DFT results

Q: What does HSE06@PBE give for the (100) surface of HfGeO4 (Cmmm) (6.5 Å film)?
A: The ionization potential is 9.35 eV.

Task: estimate the rev-vdW-DF2 result for a sheet of BAs (P-6m2) (1 layer).
Answer: ionization potential 5.06 eV

Q: What does PBEsol give for the Ga2Al3P2As3 (100) surface (Imm2) (6.0 Å thick film)?
A: The ionization potential is 5.27 eV.

Task: estimate the LDA result for the YNbO4 (001) surface (P2/c) (7.9 Å thick film).
Answer: ionization potential 7.33 eV

Task: estimate the PBE result for the SnGe (110) surface (F-43m) (slab thickness 4.3 Å, H-passivated).
Answer: ionization potential 4.93 eV

Task: estimate the optB88-vdW result for a 2D sheet of Pt3Se4S2 (R3) (2-layer) (remark: doubtful).
Answer: ionization potential 5.13 eV

Task: estimate the PBEsol result for the InScZnO4 (11-20) surface (R3m) (6.8 Å thick film).
Answer: ionization potential 5.50 eV

Q: What does r2SCAN give for the zinc-blende GaBi (110) surface (F-43m) (9.0 Å thick film)?
A: The ionization potential is 4.15 eV.

Task: estimate the LDA result for the Ge5SSe2Te2 (010) surface (Cm) (6.0 Å thick film) (remark: doubtful: the cell's symmetry or starting geometry may have kept it from a lower structure).
Answer: ionization potential 4.96 eV

Q: What does PBE0@PBE give for a sheet of Ge2SSe?
A: The ionization potential is 4.86 eV.

When the (110) surface of GaP (F-43m) is measured, the ionisation energy is 6.01 eV ((110) face).
Task: estimate the vdW-DF-C09 result for the GaP (110) surface (13.5 Å thick film).
Answer: ionization potential 5.18 eV

Q: What does PBE+D4 give for the SrH2 (111) surface (Fm-3m) (10.2 Å thick film)?
A: The ionization potential is 4.12 eV.

Task: estimate the LDA result for a 2D sheet of NbOI2 (C2) (2-layer).
Answer: ionization potential 5.43 eV

Measurements on TiO2 (anatase, I41/amd) find an ionisation energy of 7.3 eV (valence band maximum relative to vacuum).
Q: What does PBE+U give for the anatase TiO2 (110) surface (5.3 Å thick film)?
A: The ionization potential is 7.19 eV.

Q: What does RPBE give for the (100) surface of Sr2MgB2O6 (C2/m) (11.8 Å film)?
A: The ionization potential is 3.90 eV.

Task: estimate the PBE+D3(BJ) result for a 2D sheet of 1T-PtSe2 (2-layer).
Answer: ionization potential 4.80 eV